Computed values

Calculations on lithium chromium hafnium sulfide (LiCrHfS₄) in Imma with r2SCAN yield a volume of 20 Å³ per atom. Calculations on lanthanum copper silicide (La₃Cu₂Si₃) in Cmcm with r2SCAN yield a volume of 23 Å³ per atom. Calculations on indium selenide (In₃Se) in Imma with r²SCAN+rVV10 yield a volume of 26 Å³ per atom. Calculations on lithium scandium molybdenum oxide (LiScMo₂O₈) in P-3m1 with r2SCAN yield a volume of 14 Å³ per atom. Calculations on lead samarium aluminum oxide (Pb₂SmAl₃O₈) in Pn-3m with r2SCAN yield a volume of 15 Å³ per atom. As measured, it has a volume of 15.22 Å³/atom (diffraction). Calculations on La2Rh3AgGe4 in P-4m2 with r2SCAN yield a volume of 19 Å³ per atom. Calculations on sodium yttrium neptunium telluride (Na₄Y₃NpTe₈) in R-3m with r²SCAN+rVV10 yield a volume of 32 Å³ per atom. With r2SCAN, we obtain for MnAu8Ga2 in P-1 a volume of 18 Å³ per atom. With r²SCAN+rVV10, we obtain for KBiCu2Cl6 in R-3 a volume of 27 Å³ per atom. Calculations on KCe2S4 in Fd-3m with r²SCAN+rVV10 yield a volume of 31 Å³ per atom. With r2SCAN, we obtain for Sc3Ni4Zn2 in C2/m a volume of 15 Å³ per atom. Calculations on AgAt₄Ga in I-4 with r²SCAN+rVV10 yield a volume of 41 Å³ per atom. With r²SCAN+rVV10, we obtain for Na₂Rb₂SeTe in P4mm a volume of 33 Å³ per atom. Calculations on cesium rubidium iron fluoride (CsRbFeF₆) in I-4m2 with r²SCAN+U yield a volume of 19 Å³ per atom. With r²SCAN+rVV10, we obtain for barium calcium lanthanum sulfide (Ba₂CaLaS₄) in P2/m a volume of 28 Å³ per atom. With r²SCAN+rVV10, we obtain for K₄NiP₂S₈ in P-1 a volume of 25 Å³ per atom. With r2SCAN, we obtain for sodium rhodium vanadium sulfide (Na₃Rh₂VS₆) in C2/m a volume of 18 Å³ per atom. With r2SCAN, we obtain for the Y-Nb-Ru compound Y₂NbRu₂ in Immm a volume of 21 Å³ per atom. Calculations on Br₂IK₅O in Immm with r²SCAN+rVV10 yield a volume of 33 Å³ per atom. Calculations on VMnB in P-62m with r2SCAN yield a volume of 9 Å³ per atom. With r2SCAN, we obtain for vanadium iron silicide (VFe₁₄Si) in Cmmm a volume of 12 Å³ per atom. With r²SCAN+rVV10, we obtain for K2LaP2S7 in P21/c a volume of 25 Å³ per atom. Experimentally, it has a volume of 25.58 Å³/atom (169 K, diffraction). Calculations on the Ba-Mg-Zn-In compound Ba₂MgZn₃In₄ in P-4m2 with r2SCAN yield a volume of 26 Å³ per atom. With r2SCAN, we obtain for holmium palladium germanide (HoPd₂Ge) in Pnma a volume of 18 Å³ per atom. With r²SCAN+U, we obtain for lutetium manganese fluoride (LuMnF₇) in P2₁/m a volume of 13 Å³ per atom. With r2SCAN, we obtain for ytterbium chromium hydride (Yb₂CrH₆) in Fm-3m a volume of 10 Å³ per atom. With r²SCAN+rVV10, we obtain for ClI₄ in P1 a volume of 41 Å³ per atom. With r2SCAN, we obtain for Pd12PtSn3 in P4/mmm a volume of 16 Å³ per atom. With r2SCAN, we obtain for V2CrMn in Fm-3m a volume of 13 Å³ per atom. Calculations on platinum titanium sulfide (Pt₂TiS₆) in C2/m with r²SCAN+rVV10 yield a volume of 20 Å³ per atom. Calculations on the Hf-Ti-Ga compound HfTi₂Ga in Cmcm with r2SCAN yield a volume of 18 Å³ per atom. With r²SCAN+rVV10, we obtain for Pb2CuCl6 in P21/c a volume of 25 Å³ per atom.